[r2SCAN+D3(BJ)] BaY2O4 (space group Fd-3m): volume = 17 Å³/atom
[r2SCAN+SOC] lithium strontium phosphide (LiSrP) (space group P4/nmm, tetragonal): volume = 22 Å³/atom
[hybrid DFT (HSE06)] iron rhodium cobalt silicide (FeRhCoSi) (space group F-43m, cubic), -2% uniaxial strain along [001]: volume = 12 Å³/atom
[DFT (r2SCAN)] AgRhS2 (space group P3m1): volume = 18 Å³/atom
[r2SCAN+rVV10] PdTeO₃ (space group P2₁/m, monoclinic), +0.5% biaxial strain in the (001) plane: volume = 15 Å³/atom
[r2SCAN+rVV10] intermetallic SrRhZn (space group P4/nmm, tetragonal): volume = 22 Å³/atom
[SOGGA11] RbNbSe3 (space group Cmc21), +2% biaxial strain in the (001) plane (remark: doubtful: it relaxed to a cell whose proportions differ from the given one's by over 8%): volume = 39 Å³/atom
[DFT (r2SCAN)] MgCdZn2Te4 (space group P-42m): volume = 31 Å³/atom
[DFT-LDA] chalcopyrite NaPN2 (space group I-42d): volume = 11 Å³/atom; vs experiment: volume = 10.78 Å³/atom (diffraction)
[HSE12s] Si₂CGe (space group Fmm2, orthorhombic): volume = 16 Å³/atom
[rVV10] titanium aluminum tantalum carbide (TiAlTa₂C₄) (space group P2/m, monoclinic): volume = 11 Å³/atom
[DFT (PBEsol)] intermetallic Zr₃Li₃Cu₂ (space group P-62m, hexagonal): volume = 18 Å³/atom